First-principles data

GdYbAl2O6 in P-3m1 by HSE06 (remark: 4f levels left out) -> theoretical bandgap energy 5.20 eV
In4AlGaS6, nanosheet by PBE (remark: doubtful: it includes the strain energy of another functional's geometry) -> ΔH$_{f}$ -0.61 eV atom⁻¹
MoWTa$_{2}$P$_{4}$ in Pmm2, orthorhombic, +0.5% uniaxial strain along [100] by r²SCAN -> maximum distance from Mo to its first-shell neighbors 2.470 angstrom, mean ε$_{trans}$ -0.131 %
NbTaLi$_{2}$S$_{6}$ in R3, rhombohedral, -1% biaxial strain in the (0001) plane by PBE -> lowest zone-centre optic mode frequency (negative when imaginary) 63.19 cm^-1
TiVO4 in P-421m, +0.5% biaxial strain in the (001) plane by PBEsol -> (001) out-of-plane strain -0.350 %
ZrN in P63/mmc by MS2 -> electronic density of states near the Fermi level (within about 0.2 eV) 0.268 states/eV per atom
Nb$_{7}$TaC$_{8}$ in P2/m, monoclinic, +1% biaxial strain in the (001) plane by PBEsol -> atomic volume 11.1 Å³/atom
Cu$_{2}$NF in P-4m2, tetragonal, +3% biaxial strain in the (001) plane, other dimensions held by PET-OMat-S (machine-learned potential) -> strain-induced change in total energy 12.30 meV/atom, half-trace of the in-plane stress tensor (compression negative) 5.141 GPa
Al$_{3}$InO$_{6}$ in R3, rhombohedral by PBEsol -> electron band mass 0.36 m_e
TaNb$_{2}$TiC$_{4}$ in P2/m, monoclinic, +4.5% uniaxial strain along [100], other dimensions held by PBE -> electronic density of states near the Fermi level (within about 0.2 eV) 0.365 states/eV per atom, strain-induced change in total energy 34.71 meV/atom, uniaxial tensile stress (negative in compression) 21.73 GPa
CoFe$_{7}$ in P2/m, monoclinic, -2% uniaxial strain along [010] by MACE-MPA-0 (machine-learned potential) -> strain-induced change in total energy 3.946 meV/atom, uniaxial tensile stress (negative in compression) -5.243 GPa
TiMoN2 in P-6m2, -1.5% biaxial strain in the (0001) plane by LDA -> electronic density of states near the Fermi level (within about 0.2 eV) 0.543 states/eV per atom
LiMnS2 in C2/m by MACE-MPA-0 (machine-learned potential) (remark: not the ground state; doubtful) -> ΔH$_{f}$ -0.88 eV atom⁻¹
PZT 60/40 (Pb$_{5}$Zr$_{3}$Ti$_{2}$O$_{15}$) in R3m, rhombohedral, -2.4% biaxial strain in the (0001) plane by LDA -> theoretical direct gap E$_{g}$,dir 2.705 eV
NbAlBa$_{3}$O$_{7}$ in I4mm, tetragonal by PBEsol (remark: doubtful: the gap is so narrow that the bands may be inverted) -> electron band mass 0.41 m_e
Sr$_{3}$SiS in P3m1, trigonal, at 2 GPa by PBEsol -> a-axis lattice constant 4.752 angstrom, cell parameter along the c axis 7.673 angstrom, calculated density 3.575 g/cm3, ⟨d$_{NN}$⟩ 3.003 angstrom
rhodium dioxide (RhO$_{2}$) in I4$_{1}$/amd, tetragonal by PBE -> atomic volume 12.3 Å³/atom
As$_{2}$TaOsO$_{8}$ in I-4, tetragonal by SevenNet-0 (machine-learned potential) -> ΔH$_{f}$ -1.26 eV atom⁻¹
niobium nitride (NbN) in Fm-3m, cubic by PBEsol -> bulk modulus 333 GPa [experimental value: bulk modulus 292 GPa (single crystal, from measured single-crystal elastic constants)]
Al$_{3}$B$_{3}$N$_{4}$As$_{2}$ in Cm, monoclinic by PET-OMAD-S (machine-learned potential) (remark: without LO-TO splitting) -> top zone-centre optical mode 1357 cm^-1
La3AlC in Pm-3m by LDA -> atomic volume 26.9 Å³/atom
TaNO in C2/m by SevenNet-l3i5 (machine-learned potential) -> atomic volume 13.8 Å³/atom [experimental value: volume 13.51 Å³/atom (diffraction)]
YScN$_{2}$ in I4$_{1}$/amd, tetragonal by PET-OMAD-S (machine-learned potential) -> lowest zone-centre optic mode frequency (negative when imaginary) 105.6 cm^-1
rutile magnesium fluoride in P4$_{2}$/mnm, tetragonal, -1.6% biaxial strain in the (001) plane by PBE -> lowest zone-centre optic mode frequency (negative when imaginary) 71.92 cm^-1, average high-frequency dielectric constant 1.978 [experimental value: unstrained MgF2 (rutile, P42/mnm): electronic permittivity 1.9]
Cd$_{2}$SeTe in P-4m2, tetragonal by PBE -> atomic volume 32.9 Å³/atom
PbGeSi$_{2}$O$_{8}$ in P3m1, trigonal by PBE0 -> theoretical bandgap energy 3.35 eV
InScLa$_{2}$O$_{6}$ in P4/mmm, tetragonal by PBEsol -> atomic volume 13.6 Å³/atom
copper aluminum disulfide (CuAlS$_{2}$) in Pmn2$_{1}$, orthorhombic by PET-MAD-S 1.6 (machine-learned potential) -> ΔH$_{f}$ -0.89 eV atom⁻¹
Ti$_{2}$ZrHfO$_{8}$ in P-4m2, tetragonal by SevenNet-l3i5 (machine-learned potential) -> atomic volume 10.8 Å³/atom
AlInCu$_{2}$O$_{4}$ in P2/m, monoclinic by GW (G0W0@PBE) -> theoretical bandgap energy 2.27 eV
ScInN2 in P3m1, +3.6% biaxial strain in the (0001) plane, other dimensions held by SCAN -> theoretical direct gap E$_{g}$,dir 1.364 eV
PtMnTe$_{2}$ in P-3m1, trigonal, +1.5% uniaxial strain along [11-20] by PBE -> atomic volume 22.2 Å³/atom